Computed values

When Al2O3 (R-3c) is measured, the volume is 8.47 Å³/atom (diffraction). At the DFT (r2SCAN) level, bixbyite-type alumina shows a V/N of 8.8 Å³/atom.

According to DFT (r2SCAN), LiCa₂FeN₂ in P4₂/mnm has a V/N of 15.7 Å³/atom.

At the DFT (r2SCAN) level, Zr₂Co₃Ni₄ in Fmmm shows a V/N of 12.8 Å³/atom.

Measurements on AgSbS2 (C2/c) find a volume of 23.17 Å³/atom (diffraction). According to DFT (r2SCAN), silver antimony sulfide in P2/c has a V/N of 22.4 Å³/atom.

At the r²SCAN+rVV10 level, La4PTe2Se in P2/m shows a V/N of 30.7 Å³/atom.

At the DFT (r2SCAN) level, Sr₂MgAl₂ in Immm shows a V/N of 30.3 Å³/atom.

According to r²SCAN+rVV10, K3BiSc2Se6 in C2/m has a V/N of 27.1 Å³/atom.

According to DFT (r2SCAN), Mg6Pd2Au in P-3m1 has a V/N of 18.0 Å³/atom.

At the DFT (r2SCAN) level, Ag₂Cr₃NbS₈ in P222₁ shows a V/N of 19.3 Å³/atom.

According to r²SCAN+rVV10, C15H9ClO2 in P-1 has a V/N of 10.3 Å³/atom.

At the DFT (r2SCAN) level, Zr₃CoSn₂ in Pnma shows a V/N of 20.9 Å³/atom.

In the lab, C10H5IO3 (P-1) shows a volume of 11.69 Å³/atom (100 K, diffraction). According to r²SCAN+rVV10, C₁₀H₅IO₃ in P1̄ has a V/N of 11.3 Å³/atom.

According to DFT (r2SCAN), Y3Zn9Ga2 in Immm has a V/N of 17.7 Å³/atom.

According to DFT (r2SCAN), Zr₅SiSb₂ in I4/mcm has a V/N of 21.0 Å³/atom.

At the r²SCAN+rVV10 level, FrYbI3 in Cmcm shows a V/N of 43.4 Å³/atom.

At the r²SCAN+rVV10 level, KGdGeSe₄ in P2₁ shows a V/N of 28.3 Å³/atom.

According to DFT (r2SCAN), CeRhAl₄Si₂ in P4/mmm has a V/N of 17.8 Å³/atom.

At the r²SCAN+rVV10 level, Cd₂ZrF₈·6H₂O in C2/c shows a V/N of 9.4 Å³/atom.

According to DFT (r2SCAN), Mg₈Au₃Sn₂ in Cmmm has a V/N of 22.3 Å³/atom.

As measured, CsNdHgSe3 (Cmcm) has a volume of 31.80 Å³/atom (153 K, diffraction). At the r²SCAN+rVV10 level, CsNdHgSe3 in Cmcm shows a V/N of 32.1 Å³/atom.

According to DFT (r2SCAN), ScMgTl₂ in P4/mmm has a V/N of 22.8 Å³/atom.

According to DFT (r2SCAN), NbPt₅ in Cmmm has a V/N of 15.6 Å³/atom.

According to DFT (r2SCAN), AuTeO₄ in C2/m has a V/N of 12.9 Å³/atom.

At the DFT (r2SCAN) level, InGa₉Sn₂ in P4/mmm shows a V/N of 20.6 Å³/atom.

At the DFT (r2SCAN) level, Li₂ScCl₅ in Cmcm shows a V/N of 23.7 Å³/atom.

According to DFT (r2SCAN), La₂Ni₃Ga₄Al in P4̄m2 has a V/N of 18.0 Å³/atom.

According to r²SCAN+rVV10, Sr3La2UAs6 in C2/m has a V/N of 29.0 Å³/atom.

According to r²SCAN+rVV10, Rb₂Li₃Br₅ in C2/m has a V/N of 28.1 Å³/atom.

At the DFT (r2SCAN) level, FeCuSb6 in C2/m shows a V/N of 24.6 Å³/atom.

In experiments on BaAl2Te4 (P4/nbm), the volume is 34.77 Å³/atom (diffraction). At the r²SCAN+rVV10 level, BaAl₂Te₄ in I4/m shows a V/N of 34.5 Å³/atom.

At the DFT (r2SCAN) level, ScNi₆B₄ in I4̄2m shows a V/N of 9.4 Å³/atom.

According to DFT (r2SCAN), Ra₂AgIO₆ in Fm3̄m has a V/N of 15.8 Å³/atom.